DFT results

Formula & Symmetry & System & experiment & Functional & Remark & Result \\
\hline
R-niobium pentoxide & - & - & Nb2O5 (phase not stated): density = 4.47 g/cm³ & PBE+D3(BJ) & - & mass per unit volume 4.478 g/cm³; unit-cell edge length a 12.94 Å; length of lattice vector b 3.825 Å; lattice parameter c 3.983 Å; angle β between the conventional lattice vectors a and c 90.66 degrees \\
SrMnBi2 & I-4m2 & - & - & B3LYP & doubtful: the step to a band edge, which was taken from another method's bands, may not hold here & calculated E$_g$ 1.01 eV \\
W$_3$MoS$_2$Se$_6$ & Pm, #6 & - & - & PBE+D3(BJ) & doubtful & electron band mass 0.49 m_0 \\
MgZn7Te8 & Pm & - & - & HSE06@PBE & - & calculated E$_g$ 2.22 eV \\
SrZnOS & R3m & at 4 GPa & - & SevenNet-0 (machine-learned potential) & - & mean atomic volume 16.7 Å³ per atom \\
PbTiCl$_3$I$_3$ & - & two-dimensional crystal, +1.6% biaxial strain in its plane & - & HSEsol & - & calculated E$_g$ 2.32 eV \\
CaMgOS & R3m & at 5 GPa & - & PET-OMat-S (machine-learned potential) & - & mean atomic volume 15.2 Å³ per atom \\
BaAl2TiO6 & R32 & - & - & optB86b-vdW & doubtful: it includes the strain energy of another functional's geometry & E$_f$ -2.93 eV/atom \\
ZrNiGe$_2$Si$_2$ & F222, #22 & - & - & DFT (PBE) & - & N(E) within ~0.2 eV of E$_F$ 0.589 states/eV per atom \\
WReSSe3 & P3m1 & - & - & DFT-LDA & - & E$_f$ -0.44 eV/atom \\
Cr$_2$PAs & Pmn2$_1$, #31 & +3% uniaxial strain along [010] & - & DFT (PBEsol) & - & N(E) within ~0.2 eV of E$_F$ 1.052 states/eV per atom; near-E$_F$ spin polarization 26.80 %; largest local spin magnetic moment μ$_{spin}$ 0.753 μB \\
magnesium cadmium mercury sulfide (MgCdHg$_3$S$_5$) & Imm2, #44 & - & - & PET-OMat-S (machine-learned potential) & without LO-TO splitting & highest optical phonon frequency at Γ 329 cm-1 \\
hexagonal tungsten trioxide & P6/mmm, #191 & - & volume = 14.99 Å³/atom (diffraction) & r2SCAN meta-GGA & - & mean atomic volume 14.9 Å³ per atom \\
iridium (Ir) & - & - & bulk modulus = 358 GPa (fcc) & DFT (PBE) & - & bulk modulus K 349 GPa \\
TeMoO$_6$ & P4/mmm, #123 & at 5 GPa & - & revTPSS & - & calculated E$_g$ 0.00 eV \\
CaCl2-type platinum dioxide & - & -2.4% biaxial strain in the (001) plane & - & HSE06@PBE & - & calculated direct band gap 1.948 eV \\